CaSbS2F (P4/nmm) was studied in SCAN+rVV10 (remark: doubtful: the cell isn't fully relaxed), where its average volume per atom equals 20.1 Å3/atom.
Within r²SCAN+rVV10, cadmium metasilicate (Pmma) is found to have an average volume per atom of 12.3 Å3/atom. Experimentally, CdSiO3 (P21/c) has a volume of 12.62 Å³/atom (293 K, diffraction).